Simulation summary

| crystal | space group | case | functional | remark | result | experiment |
|---|---|---|---|---|---|---|
| MoW2Ge6 | C222 | - | DFT-PBEsol | - | atomic volume 15.0 Å³ per atom | - |
| SrFe2As2 | I4/mmm | (101) surface, 11.3 Å film | DFT-PBEsol | doubtful | mean density of states in a window of roughly ±0.2 eV centred on E_F 1.147 states/eV per atom | - |
| TaAlO4 | P2/c | (001)-oriented surface, 9.8 Å film | DFT-PBEsol | - | E_vac − E_CBM 3.84 eV | - |
| MoNbS4 | Cm | two-dimensional (2D) nanosheet, 1 layer | PBE+D3(BJ) | - | electron work function 5.99 eV | - |
| AlBN2 | - | (010) film, about 10 Å thick (on the ordered crystal's own axes), with Ga for the outermost Al | DFT-PBE | - | calculated lowest direct bandgap 1.647 eV | - |
| ReWMo2P4As4 | P1 | - | SCAN | doubtful: it includes the strain energy of another functional's geometry | ΔH_mix relative to WMoP2As2 (Cm) and ReMoP2As2 (Cm) -1.930 meV atom⁻¹ | - |
| Cu2S3O12 | R-3 | - | DFT-PBE | - | calculated maximum gap around the Fermi energy 5.106 eV; calculated electronic gap between occupied and empty levels 0.022 eV | - |
| HgMg3STe3 | P3m1 | (11-20)-oriented surface, 8.9 Å film | DFT-PBEsol | - | E_vac − E_CBM 3.79 eV | - |
| zinc-blende Sn0.5Ge0.5 | - | (110)-oriented surface, 8.8 Å film, hydrogen-capped | DFT-PBE | - | IP 4.55 eV | - |
| TaP | P-6m2 | (11-20)-oriented surface, 11.6 Å film | LDA (VWN) | doubtful: it includes the strain energy of another functional's geometry | surface formation energy 2.90 J m⁻² | - |
| ordered Mg0.5Zn0.5O | R3m | (11-20)-oriented surface, 9.8 Å film | PBE0@PBE | - | calculated electronic band gap 4.30 eV | Mg0.5Zn0.5O (alloy, P63mc): band gap = 4.5 eV (film) |
| Co2MoTi3 | Fmm2 | - | DFT-PBE | - | mean density of states in a window of roughly ±0.2 eV centred on E_F 1.299 states/eV per atom | - |
| Al4CuIr | I422 | Zn atom occupying a Cu lattice site, 1 in 4 | BLYP | - | mean density of states in a window of roughly ±0.4 eV centred on E_F 0.409 states/eV per atom | - |
| hexagonal NiTe | - | - | DFT-PBEsol | - | lattice parameter a 3.973 Å; unit-cell parameter c 5.174 Å; ρ_calc 8.748 g/cm3; mean distance to the closest neighbouring atom 2.610 Å; shortest interatomic distance 2.587 Å | a = 3.964 Å (NiAs type, X-ray powder diffraction), density = 8.08 g/cm³ (NiAs type, powder, pycnometry) |
| Zr2Cu | - | film with its surfaces parallel to the (001) planes, about 11 Å thick, with Hf for the outermost Zr | DFT-PBEsol | - | electron work function 4.10 eV | - |
| Ga2InAs3 | Imm2 | (100)-oriented surface, 4.1 Å film | DFT-PBEsol | - | mean distance to the closest neighbouring atom 2.447 Å; film thickness (nucleus to nucleus) 2.603 Å; shortest interatomic distance 2.412 Å | - |
| PdSeS | P21/c | - | DFT-PBE | doubtful: it relaxed to a cell whose proportions differ from the given one's by over 8% | atomic volume 23.1 Å³ per atom | - |
| fcc Pt | - | (001)-oriented surface, 7.9 Å film | r2SCAN+SOC | - | mean density of states in a window of roughly ±0.2 eV centred on E_F 1.621 states/eV per atom | - |
| AgCuIn2S4 | I-4 | (100) surface, 11.2 Å film | PBE+D3(BJ) | doubtful: it includes the strain energy of another functional's geometry | surface formation energy 1.05 J m⁻² | - |
| Ge7Si5 | P3m1 | B atom occupying a Si lattice site (site 1 of 5), 1 in 15 | DFT (r2SCAN) | - | lattice parameter a 3.908 Å; unit-cell parameter c 19.09 Å; average of the 4 shortest interatomic distances from the doping site 2.105 Å; relative change in mean atomic volume -2.466 % | - |
| fluorite-type LaH2 | Fm-3m | (110) surface, 5.9 Å film | MACE-MPA-0 (machine-learned potential) | - | surface formation energy 0.82 J m⁻² | - |
| BiSbS3 | P21/m | - | DFT (r2SCAN) | doubtful | m_h* (harmonic average over directions) 0.404 m_e | - |
| Hf2CO | R-3m | (10-10)-oriented surface, 3.7 Å film | DFT-PBE | doubtful: it includes the strain energy of another functional's geometry | surface formation energy 2.44 J m⁻² | - |
| SnPbO2 | Pmm2 | two-dimensional (2D) nanosheet, 1 layer | r2SCAN+rVV10 | doubtful | E_vac − E_CBM 2.40 eV | - |
| Al2Ga2N3As | P3m1 | Mg atom occupying an Al lattice site (next to 4 N), 1 in 8 | DFT-PBE | - | mean density of states in a window of roughly ±0.4 eV centred on E_F 0.079 states/eV per atom | - |
| AlGa3Zn2O8 | R-3m | - | DFT-PBEsol | - | atomic volume 10.2 Å³ per atom | - |
| D023 HfAl3 | I4/mmm | (100) surface, 9.8 Å film | DFT (LDA) | - | mean distance to the closest neighbouring atom 2.779 Å; film thickness (nucleus to nucleus) 8.193 Å; shortest interatomic distance 2.747 Å | - |
| MnP-type WP | Pnma | - | DFT (r2SCAN) | - | mean density of states in a window of roughly ±0.2 eV centred on E_F 0.367 states/eV per atom | - |
| ordered Si0.5Ge0.5O2 | P21 | - | PBE0@PBE | - | calculated electronic band gap 7.24 eV | - |
| chalcopyrite GaAgS2 | I-42d | (110)-oriented surface, 6.1 Å film | HSE06@PBE | - | IP 6.81 eV | - |
| Ga3Fe | P42/mnm | (001)-oriented surface, 6.5 Å film | MACE-MPA-0 (machine-learned potential) | - | surface formation energy 1.26 J m⁻² | - |
| 1T-PtS2 | - | I atom occupying a S lattice site, 1 in 18 | rev-vdW-DF2 | - | lattice parameter a 3.592 Å; unit-cell parameter c 5.246 Å; average of the 3 shortest interatomic distances from the doping site 2.730 Å; relative change in mean atomic volume 5.503 % | - |